First-principles data

Compound & Symmetry & System & measured & Method & Remark & Result \\
\hline
LaAlSi (lanthanum aluminum silicide) & P$\bar{6}$m2 & - & LaAlSi (body-centered tetragonal, LaPtGe-type, I41md): highest zone-centre phonon = 422 cm⁻¹ (single crystal, 300 K, polarized Raman spectroscopy) & LDA & without LO-TO splitting & highest-frequency Γ mode without LO–TO splitting 423 cm⁻¹ \\
AgCuIn$_2$Te$_4$ (silver copper indium telluride) & I$\bar{4}$2m & under biaxial strain of +1% in the (001) plane & - & GGA-PBEsol & - & strain energy per atom 0.930 meV per atom; average of the two in-plane principal stresses (tension taken as positive) 0.469 GPa \\
Ba$_2$AlBiO$_6$ (barium aluminum bismuth oxide) & Fm$\bar{3}$m & - & - & MACE-MPA-0 (machine-learned potential) & without LO-TO splitting & highest-frequency Γ mode without LO–TO splitting 589 cm⁻¹ \\
Cu$_2$Si (copper silicide) & P4/nmm & constrained to the Ni$_2$Si lattice & - & HSE06 & - & electronic density of states near the Fermi level (within about 0.2 eV) 0.224 states/eV per atom \\
L10 TaIr & - & uniaxially strained by +0.5% along [100] & - & LAK & - & electronic density of states near the Fermi level (within about 0.2 eV) 0.720 states/eV per atom; Fermi velocity averaged over the Fermi surface 6.286 10⁵ m/s; strain energy per atom 0.450 meV per atom; applied uniaxial stress (σ > 0 for tension) 1.735 GPa \\
intermetallic Sc$_2$HfRu$_2$ & P$\bar{3}$m1 & - & - & HSE06 & - & volume 19.4 Å3/atom \\
InGa$_2$AsP$_2$ & I$\bar{4}$m2 & - & - & GGA-PBEsol & - & directionally averaged hole effective mass (harmonic mean) 0.128 mₑ; Hill shear modulus 41.52 GPa; Young's modulus (Voigt–Reuss–Hill average) 104.6 GPa; elastic constant C$_{11}$ 135.2 GPa; elastic constant C$_{12}$ 27.83 GPa \\
K2Pd2PtTe4 & C2/m & - & - & LDA & doubtful: it relaxed to a cell whose proportions differ from the given one's by over 8% & E$_f$ -0.59 eV/atom \\
tungsten (W) & - & - & band gap = 0 eV (a metal, no gap) & HSE06 & - & calculated band-gap energy 0.00 eV \\
Ga$_4$AlN$_4$As & I$\bar{4}$m2 & 10 GPa & - & GGA-PBEsol & - & volume 12.3 Å3/atom \\
CdZn$_5$SSe$_5$ & Cm & - & - & PET-OMAD-S (machine-learned potential) & without LO-TO splitting & highest-frequency Γ mode without LO–TO splitting 305 cm⁻¹ \\
K2AuCuS2 & C2/m & on the lattice of K2AuCuSe2 & - & r²SCAN & - & lowest ω$_{opt}$(Γ) (< 0 if imaginary) 46.57 cm⁻¹; direction-averaged optical dielectric constant 4.300; directionally averaged long-wavelength refractive index 2.074 \\
K$_3$RbCl$_4$F$_4$ & Amm2 & - & - & r²SCAN+rVV10 & doubtful & directionally averaged hole effective mass (harmonic mean) 2.863 mₑ \\
LiInO2 & R-3m & - & - & MACE-MPA-0 (machine-learned potential) & - & lowest ω$_{opt}$(Γ) (< 0 if imaginary) 77.18 cm⁻¹ \\
TiVC (titanium vanadium carbide) & I4$_1$md & - & - & GGA-PBEsol & - & elastic constant C$_{33}$ 201.5 GPa; elastic constant C$_{44}$ 129.2 GPa; VRH Poisson's ratio 0.312; v$_L$ (polycrystal) 7.339 km s⁻¹; S-wave velocity of the polycrystalline material 3.839 km s⁻¹; Debye temperature derived from elastic moduli 563.5 K \\
SrTeF6 & Fm-3m & on the lattice of CaTeF6 & - & DD-r²SCANH & - & calculated band-gap energy 8.20 eV \\
Ti$_4$Ni$_4$In$_2$BiSb & I$\bar{4}$ & - & - & HSE06 & - & calculated band-gap energy 0.56 eV \\
HfNbN2 & Pmma & - & - & HSE06 & - & volume 11.0 Å3/atom \\
InGa$_2$NAs$_2$ & Cm & - & - & PET-OMAD-S (machine-learned potential) & - & bulk modulus B 80 GPa \\
TaRu$_4$CN$_4$ & P3m1 & - & - & mBEEF & - & electronic density of states near the Fermi level (within about 0.2 eV) 0.758 states/eV per atom \\
intermetallic ScPdCuSn & F$\bar{4}$3m & - & - & WC & - & electronic density of states near the Fermi level (within about 0.2 eV) 0.374 states/eV per atom; Fermi velocity averaged over the Fermi surface 5.410 10⁵ m/s \\
Rb$_2$PdF$_2$IBr & Pm & - & - & r²SCAN & - & volume 28.8 Å3/atom \\
In$_3$AlPSb$_3$ & R3m & - & - & MACE-MPA-0 (machine-learned potential) & - & lowest ω$_{opt}$(Γ) (< 0 if imaginary) 31.62 cm⁻¹ \\
SrNi$_2$Si$_2$ (strontium nickel silicide) & I4/mmm & (001) biaxial strain, ε$_∥$ = -3.6%, ε$_⊥$ = 0 & - & r²SCAN & without LO-TO splitting & highest-frequency Γ mode without LO–TO splitting 386 cm⁻¹ \\
Ca2Ag6AlGa3 & P-6m2 & - & - & r²SCAN & - & volume 19.8 Å3/atom \\
Sr$_6$SSe$_3$Te$_2$ & C2/m & - & - & GGA-PBEsol & - & E$_f$ -1.96 eV/atom \\
monoclinic gadolinium oxide & - & - & Gd2O3 (Ia-3): volume = 15.70 Å³/atom (diffraction) & r²SCAN & - & volume 14.5 Å3/atom \\
BaSrAg4Ge2Si2 & Amm2 & +1.5% biaxial strain in the (001) plane & - & GGA-PBEsol & - & lowest ω$_{opt}$(Γ) (< 0 if imaginary) 47.26 cm⁻¹ \\
TiZrHfS2Se4 & Cm & - & - & optPBE-vdW & - & calculated band-gap energy 0.18 eV \\
WMn2Pt & P4/mmm & +0.8% uniaxial strain along [110] & - & GGA-PBEsol & - & lowest ω$_{opt}$(Γ) (< 0 if imaginary) 112.2 cm⁻¹ \\
tetragonal tungsten trioxide & P4/ncc & under biaxial strain of +1% in the (001) plane & unstrained WO3 (P4/ncc): volume = 13.74 Å³/atom (diffraction) & r²SCAN & - & volume 13.8 Å3/atom \\
FePdCu2 & P4mm & - & - & r²SCAN & without LO-TO splitting & highest-frequency Γ mode without LO–TO splitting 255 cm⁻¹ \\